First-principles data

| Formula | Symmetry | System | Functional | Remark | Work function [eV] | experimental value |
|---|---|---|---|---|---|---|
| WZrSe4 | - | sheet | DFT-PBE | - | 5.52 | - |
| Pd | Fm-3m | (110) surface, 6.9 Å film | DFT-PBEsol | - | 4.84 | work function = 5.2 eV ((110) face) |
| tetragonal CuZr₂ | - | (001) face, 16.6 Å film | DFT-PBEsol | - | 4.01 | - |
| OsS2 | Pnnm | (100) surface, 13.5 Å film | DFT (LDA) | - | 5.15 | - |
| trigonal CCr₃N₃Ta | P3m1 | (112̄0) face, 5.5 Å film | DFT-PBEsol | doubtful | 4.19 | - |
| GeHfV | - | slab cut parallel to the (001) plane, about 7 Å thick (on the ordered crystal's own axes), with Pb for the outermost Ge | DFT-PBEsol | - | 3.90 | - |
| monoclinic CoCu₄ | C2/m | (100) face, 3.6 Å film | DFT-PBEsol | - | 4.85 | - |
| O₂Ti | - | slab cut parallel to the (100) plane, about 9 Å thick, with Te for the outermost O | DFT-PBE | - | 4.63 | - |
| CsCl-type RuSi | Pm-3m | (110) surface, 10.2 Å film | DFT-PBE | - | 4.95 | - |
| monoclinic C₄MoZr₃ | C2/m | (010) face, 8.1 Å film | DFT-PBEsol | - | 3.37 | - |
| HfSTe₃W | - | 2D sheet | DFT-r2SCAN | doubtful | 5.03 | - |
| Sb₂Te₃ | - | Bi substitutional on Te (Bi(Te)) (3-fold site) in a sheet, 1 in 21 | PBE+D4 | doubtful | 4.95 | - |
| SbNbTe4 | Pmn21 | sheet, 2 layers | DFT (LDA) | - | 4.68 | - |
| monoclinic HfS₂Se₂Sn | Pm | 2D sheet, 1 layer | vdW-DF-C09 | doubtful | 6.20 | - |
| B2 MgAu | Pm-3m | (110) surface, 6.9 Å film | DFT-PBE | - | 3.70 | - |
| L11 CuPt | - | (112̄0) face, 5.5 Å film | DFT-PBEsol | - | 5.13 | - |
| tetragonal Ge₃LaRh | I4mm | (100) face, 8.8 Å film | r2SCAN+rVV10 | - | 4.17 | - |
| orthorhombic PtSi₂Ta | Pmn2₁ | (100) face, 5.2 Å film | DFT-PBEsol | - | 4.79 | - |
| HfSeTe | - | neutral missing Se atom (V(Se)) in a sheet, 36-atom cell | RPBE | doubtful | 4.35 | - |
| tetragonal NbS₂ | I4₁/amd | (001) face, 11.9 Å film | DFT-PBEsol | - | 5.14 | - |
| orthorhombic BiZn | Pbca | (010) face, 12.2 Å film | WC | - | 4.06 | - |
| orthorhombic C₃HfTa₂ | Cmcm | (001) face, 4.5 Å film | DFT-PBEsol | - | 3.19 | - |
| Mo3WTe8 | - | sheet | revPBE | - | 4.47 | - |
| monoclinic IrRu | C2/m | (100) face, 4.4 Å film | revPBE | - | 5.20 | - |
| monoclinic Fe₃Mn | C2/m | (010) face, 3.6 Å film | DFT (LDA) | doubtful | 4.82 | - |
| B2 CoFe | - | (110) face, 7.9 Å film | DFT-PBEsol | - | 5.00 | - |
| WVSe4 | - | sheet | DFT-PBE | - | 5.24 | - |
| monoclinic MoReS₄ | C2/m | 2D sheet, 1 layer | rev-vdW-DF2 | - | 4.74 | - |
| orthorhombic C₃Hf₂Ti | Immm | (001) face, 19.1 Å film | DFT-PBEsol | - | 3.42 | - |
| tetragonal Co₂Ge₂Y | I4/mmm | (100) face, 3.9 Å film | DFT-PBEsol | - | 4.33 | - |
| K | - | slab cut parallel to the (111) plane, about 12 Å thick | DFT-PBE | - | 2.19 | - |
| orthorhombic IrO₄Rh | Cmmm | (010) face, 12.9 Å film | DFT-PBE | - | 6.25 | - |